Experiment gives Na (Im-3m) a = 4.3 Å (298 K) and a density of 0.97 g/cm³ (at STP). DFT-PBEsol predicts that Na (Im-3m) has an a-axis length of 4.171 Å, a volumetric mass density of 1.052 g/cm^3, a mean distance to the closest neighbouring atom of 3.612 Å, a minimum first-shell distance around Na of 3.612 Å and a longest Na–neighbour distance in the first coordination sphere of 3.612 Å.
In the lab, Sn (I4/mmm) shows a = 3.182, c = 5.831 Å (diffraction). In the lab, Sn (A5, I41/amd) shows a density of 7.3 g/cm³ (298 K). DFT-r2SCAN gives bct Sn (I4/mmm) an a-axis length of 3.533 Å, a c lattice constant of 4.346 Å, a volumetric mass density of 7.267 g/cm^3, a mean distance to the closest neighbouring atom of 3.311 Å and an average distance d$_{avg}$ from Sn to the 12 nearest atoms of 3.385 Å.
In the lab, MoP (P-6m2) shows a = 3.23, c = 3.2 Å (WC type) and a density of 7.34 g/cm³ (hexagonal, 298 K). DFT-PBEsol predicts that molybdenum phosphide (MoP) (P$\bar{6}$m2, hexagonal) has an a-axis length of 3.207 Å, a c lattice constant of 3.173 Å, a volumetric mass density of 7.459 g/cm^3, a mean distance to the closest neighbouring atom of 2.438 Å, a minimum first-shell distance around Mo of 2.438 Å and a longest Mo–neighbour distance in the first coordination sphere of 2.438 Å.
DFT-PBEsol gives GaBP$_{2}$ (P$\bar{4}$m2, tetragonal) (at 3 GPa) an a-axis length of 3.442 Å, a c lattice constant of 5.097 Å, a volumetric mass density of 3.918 g/cm^3, a mean distance to the closest neighbouring atom of 2.086 Å, a minimum first-shell distance around B of 2.023 Å and a longest B–neighbour distance in the first coordination sphere of 2.023 Å.
Measurements on NiZn (P4/mmm) find a = 2.747, c = 3.19 Å (β1, CuAu (L1_0) type, at 50 at.% Ni, X-ray diffraction). DFT-PBEsol gives β1-NiZn (P4/mmm) an a-axis length of 2.669 Å, a c lattice constant of 3.228 Å, a volumetric mass density of 8.962 g/cm^3 and a mean distance to the closest neighbouring atom of 2.483 Å.
DFT-r2SCAN gives HfZrTi$_{2}$N$_{4}$ (P4/mmm, tetragonal) an a-axis length of 3.129 Å, a c lattice constant of 8.820 Å, a volumetric mass density of 8.102 g/cm^3 and a mean distance to the closest neighbouring atom of 2.193 Å.
In experiments on NbP (tetragonal, I41md) at ambient pressure, the density is 6.5 g/cm³ (298 K). In experiments on NbP (β, I41md) at ambient pressure, a = 3.34, c = 11.408 Å. DFT-PBEsol predicts that niobium phosphide (NbP) (I4$_{1}$md, tetragonal) (at 12 GPa) has an a-axis length of 3.274 Å, a c lattice constant of 10.99 Å, a volumetric mass density of 6.986 g/cm^3, a mean distance to the closest neighbouring atom of 2.473 Å, a minimum first-shell distance around P of 2.473 Å and a longest P–neighbour distance in the first coordination sphere of 2.481 Å.
Experiment gives NbZn3 (Pm-3m) a = 3.932 Å (Cu3Au type). DFT-PBEsol predicts that L12 NbZn3 (Pm-3m) has an a-axis length of 3.881 Å, a volumetric mass density of 8.212 g/cm^3 and a mean distance to the closest neighbouring atom of 2.744 Å.
DFT-PBEsol predicts that In3AlP4 (P-4m2) has an a-axis length of 4.084 Å, a c lattice constant of 11.53 Å, a volumetric mass density of 4.277 g/cm^3 and a mean distance to the closest neighbouring atom of 2.482 Å.
DFT-PBEsol predicts that Cd$_{2}$ZnTe$_{3}$ (I$\bar{4}$m2, tetragonal) has an a-axis length of 4.481 Å, a c lattice constant of 19.15 Å, a volumetric mass density of 5.814 g/cm^3 and a mean distance to the closest neighbouring atom of 2.727 Å.
Measurements on RuAl (Pm-3m) at ambient pressure find a = 2.992 Å (diffraction). Measurements on RuAl (CsCl type (B2), Pm-3m) at ambient pressure find a density of 7.87 g/cm³ (theoretical density). DFT-PBEsol predicts that B2 ruthenium aluminide (Pm$\bar{3}$m, cubic) (at 2.5 GPa) has an a-axis length of 2.965 Å, a volumetric mass density of 8.160 g/cm^3, a mean distance to the closest neighbouring atom of 2.567 Å, a minimum first-shell distance around Al of 2.567 Å, a longest Al–neighbour distance in the first coordination sphere of 2.567 Å and a relative volume change of -1.105 %.
As measured, unstrained Pt2Al3 (Ni2Al3 type, P-3m1) has a = 4.208, c = 5.172 Å. As measured, unstrained Pt2Al3 (phase not stated) has a density of 9.862 g/cm³ (phase stable below 1794 K, X-ray). DFT-PBEsol gives Pt$_{2}$Al$_{3}$ (P$\bar{3}$m1, trigonal) (-1.5% biaxial strain in the (0001) plane) an a-axis length of 4.144 Å, a c lattice constant of 5.242 Å, a volumetric mass density of 10.03 g/cm^3, a mean distance to the closest neighbouring atom of 2.515 Å, a minimum first-shell distance around Al of 2.507 Å and a longest Al–neighbour distance in the first coordination sphere of 3.031 Å.
In the lab, Ti (P6/mmm) at ambient pressure shows a = 4.627, c = 2.83 Å (polycrystal, X-ray diffraction). In the lab, Ti (phase not stated) at ambient pressure shows a density of 4510 kg/m³, or 4.51 g/cm³ (100 K). DFT-PBEsol gives titanium (Ti) (P6/mmm, hexagonal) (at 8 GPa) an a-axis length of 4.421 Å, a c lattice constant of 2.748 Å, a volumetric mass density of 5.125 g/cm^3, a mean distance to the closest neighbouring atom of 2.618 Å, a minimum first-shell distance around Ti of 2.553 Å and a longest Ti–neighbour distance in the first coordination sphere of 2.899 Å.
DFT-PBEsol gives InGaN$_{2}$ (P$\bar{4}$m2, tetragonal) (+1% biaxial strain in the (110) plane) an a-axis length of 3.335 Å, a c lattice constant of 4.834 Å, a volumetric mass density of 6.568 g/cm^3, a mean distance to the closest neighbouring atom of 2.020 Å, a minimum first-shell distance around Ga of 1.978 Å and a longest Ga–neighbour distance in the first coordination sphere of 1.978 Å.
DFT-PBEsol gives Co2ZrSi2 (I4/mmm) (at 10 GPa) an a-axis length of 3.647 Å, a c lattice constant of 9.448 Å, a volumetric mass density of 7.009 g/cm^3, a mean distance to the closest neighbouring atom of 2.317 Å, a minimum first-shell distance around Co of 2.191 Å and a longest Co–neighbour distance in the first coordination sphere of 2.191 Å.
In experiments on CdS (greenockite, P63mc) at ambient pressure, the density is 4.9 g/cm³ (298 K, specific gravity). In experiments on CdS (wurtzite, P63mc) at ambient pressure, a = 4.135, c = 6.749 Å (298 K). DFT-PBEsol gives wurtzite cadmium sulphide (at 4 GPa) an a-axis length of 4.050 Å, a c lattice constant of 6.601 Å, a volumetric mass density of 5.117 g/cm^3, a mean distance to the closest neighbouring atom of 2.478 Å, a minimum first-shell distance around Cd of 2.478 Å and a longest Cd–neighbour distance in the first coordination sphere of 2.481 Å.